DFT results

Within r²SCAN, bismuth orthotantalate (I4$_{1}$/a, no. 88) (remark: without LO-TO splitting) is found to have a highest zone-center phonon frequency of 808 cm-1.
ZrTi$_{3}$N$_{4}$ (zirconium titanium nitride) (Pmmm, no. 47) was studied in LDA (remark: doubtful: it includes the strain energy of another functional's geometry), where its formation energy equals -2.35 eV/atom.
ZrAuAl$_{2}$ intermetallic (P4/mmm, no. 123) was studied in r²SCAN, where its formation energy equals -0.61 eV/atom.
Within optPBE-vdW, MgZnSe$_{2}$ (magnesium zinc selenide) (R3m, no. 160) (-3% biaxial strain in the (0001) plane) is found to have a volume of 24.4 Å³/atom.
Within GGA-PBEsol, Ag$_{2}$GaBS$_{4}$ (I$\bar{4}$, no. 82) is found to have a static dielectric constant of 10.3.
Ba$_{2}$Sn$_{3}$O$_{8}$ (barium tin oxide) (C2/m, no. 12) was studied in HSE, where its calculated band gap equals 3.91 eV.
2H-NbS2 (P63/mmc) (+4.5% shear strain between [1-100] and [0001]) was studied in rVV10, where its lowest optical phonon at the zone centre (negative if imaginary) equals 27.22 cm⁻¹.
BaP$_{3}$ (barium phosphide) (C2/m, no. 12) (+1% biaxial strain in the (100) plane) was studied in r²SCAN, where its volume equals 25.2 Å³/atom.
Within HSE, Ge$_{2}$BiAsTe$_{5}$ (Cm, no. 8) (remark: doubtful) is found to have a calculated band gap of 0.17 eV.
InAl$_{2}$P$_{2}$Bi (Cm, no. 8) (on the lattice of InAl2P2Sb) was studied in HSE, where its calculated smallest direct gap equals 1.263 eV.
Within r²SCAN+rVV10, MgNbVO$_{2}$F$_{8}$ (Cm, no. 8) is found to have a volume of 14.6 Å³/atom.
Ba$_{2}$SbH (P4/nmm, no. 129) was studied in r²SCAN, where its formation energy equals -1.10 eV/atom.
HgPb$_{2}$Sn$_{2}$Te$_{5}$ (mercury lead tin telluride) (Imm2, no. 44) was studied in LAK, where its density of states within about 0.2 eV of the Fermi level equals 0.255 states/eV per atom.
Mo2C (R-3m) was studied in PET-OMAD-S (machine-learned potential), where its formation energy equals -0.14 eV/atom. As measured, Mo2C (phase not stated) has a formation enthalpy of -10.9 kcal/mol (298 K).
Within r²SCAN+D3(BJ)-ATM, CsInCl$_{3}$ (cesium indium chloride) (R$\bar{3}$, no. 148) is found to have a formation energy of -1.78 eV/atom.
H₂AlCl₅ (P1, no. 1) was studied in evGW0@r²SCAN, where its calculated smallest direct gap equals 9.248 eV.
Within LDA, Cu$_{2}$CdSiO$_{4}$ (C2/m, no. 12) is found to have a calculated band gap of 0.83 eV.
Within PBEsol on HSE06 bands+SOC, half-Heusler TiPtGe (F$\bar{4}$3m, no. 216) (-1% uniaxial strain along [111]) is found to have a hole mobility at 300 K (mean over directions) of 104.3 cm²/(V s), a hole mobility at 300 K (along the stress) of 169.4 cm²/(V s) and a hole mobility at 300 K (across the stress, on average) of 71.71 cm²/(V s).
CsCaP (cesium calcium phosphide) (P4/nmm, no. 129) (+0.5% biaxial strain in the (001) plane) was studied in r²SCAN+D4, where its static dielectric constant equals 11.5.
YO$_{2}$ (yttrium oxide) (C2/m, no. 12) was studied in r²SCAN, where its lattice constant a equals 6.697 Å, its lattice constant b equals 3.752 Å, its lattice constant c equals 6.188 Å, its density equals 5.202 g/cm³, its mean distance to the nearest neighbour equals 1.988 Å and its mean distance from Y to its 7 nearest neighbours equals 2.330 Å.
Within GGA-PBEsol, Zr$_{2}$TiPtSi$_{4}$ (zirconium titanium platinum silicide) (Pm, no. 6) is found to have a density of 7.055 g/cm³, a mean distance to the nearest neighbour of 2.532 Å, a lattice constant a of 5.230 Å, a lattice constant b of 3.804 Å, a lattice constant c of 6.409 Å and a β of the conventional cell of 96.93 °.
ZrTiSi (I4/mmm) (+1.2% biaxial strain in the (001) plane) was studied in r²SCAN, where its lowest optical phonon at the zone centre (negative if imaginary) equals 138.8 cm⁻¹.
MgFeF$_{6}$ (magnesium iron fluoride) (R$\bar{3}$, no. 148) (+2.4% biaxial strain in the (0001) plane) was studied in r²SCAN (remark: doubtful: two programs disagree under PBEsol), where its lattice constant a equals 5.150 Å, its lattice constant c equals 13.07 Å, its density equals 3.220 g/cm³ and its mean distance to the nearest neighbour equals 1.852 Å.
c-boron nitride (+1% uniaxial strain along [001]) was studied in PET-MAD-S 1.6 (machine-learned potential), where its volume equals 5.9 Å³/atom. When unstrained BN (F-43m) is measured, the volume is 5.91 Å³/atom (diffraction).